First-principles data

| Crystal | Symmetry | System | experimental value | Functional | Remark | Computed energy gap [eV] |
|---|---|---|---|---|---|---|
| monoclinic Ag4NiIn3 | #10 | +3% biaxial strain in (100), no Poisson relaxation | - | DFT-r2SCAN | - | 0.00 |
| orthorhombic TaMoWReSe8 | #25 | - | - | HSEsol+SOC | - | 0.00 |
| monoclinic CuBiO2 | #11 | - | - | HSE06+D3(BJ) | - | 1.83 |
| NiPd2Sn4 | Cm | -4.5% biaxial strain in the (010) plane | - | HISS | - | 0.00 |
| hexagonal cobalt monoboride | #187 | - | CoB (Pnma): band gap 0 eV (a metal, no gap) | DFT-r2SCAN | - | 0.00 |
| monoclinic ordered Si0.5Sn0.5 | #8 | -0.5% (001) biaxial strain | - | DFT-HSE06 | - | 0.00 |
| orthorhombic InAl2Sb3 | #44 | shear strain of +0.75% between the [010] and [100] directions | - | PBE0@PBE | - | 2.00 |
| InGeTe3 | R-3 | -4.5% biaxial strain in the (0001) plane | - | PBEsol+D3(BJ) | doubtful: the gap is so narrow that the bands may be crossed or inverted | 0.07 |
| monoclinic Mg2PbZnSe4 | #6 | - | - | DD-r2SCANH | - | 1.85 |
| GePS | C2/m | - | - | DFT-r2SCAN | - | 0.00 |
| cubic ScRhCoGe | #216 | 15 GPa | - | PBEsol+DMFT | - | 0.00 |
| cubic TiOsFeAl | #216 | - | - | DFT-r2SCAN | - | 0.00 |
| rhombohedral IrBO3 | #167 | - | - | RS-DDH | - | 3.22 |
| cubic Rb2LiGaF6 | #225 | keeping the K2LiGaF6 lattice | - | DFT-HSE06 | - | 9.11 |
| cubic W3Pb | #223 | +1% (111) biaxial strain | - | DFT-PBEsol | - | 0.00 |
| triclinic ordered SbTeSe0.75S0.25 | #1 | uniaxial [010] strain of -2% | - | HSE12s | - | 0.00 |
| tetragonal Sr2Pt3LiAs4 | #115 | keeping the Sr2Pt3LiSb4 lattice | - | DFT-HSE06 | - | 0.00 |
| orthorhombic BaCu2SiSe4 | #23 | +1.6% axial strain along [100] at fixed cross-section | unstrained BaCu2SiSe4 (P3221): band gap 2.62 eV (powder) | DFT (LDA) | - | 0.78 |
| tetragonal GdAgOSe | #129 | +3% (001) biaxial strain | - | PBEsol+SOC | - | 0.73 |
| orthorhombic Zr3MoRu2Si3 | #38 | uniaxial [001] strain of -1% | - | SCAN | - | 0.00 |
| CsZnInCl6 | P312 | - | - | GW (G₀W₀@r2SCAN) | - | 6.54 |
| Heusler MnFe2Si | - | +1.5% (001) biaxial strain | - | DFT-HSE06 | - | 0.00 |
| monoclinic copper gallium ditelluride | #6 | +1.6% biaxial strain in (001), no Poisson relaxation | unstrained CuGaTe2 (phase not stated): band gap 1.23 eV (298 K, direct) | HSE06+D3(BJ) | - | 0.67 |
| monoclinic NbFe2Co8 | #12 | shear strain of +3.6% between the [010] and [100] directions | - | DFT-HSE06 | - | 0.00 |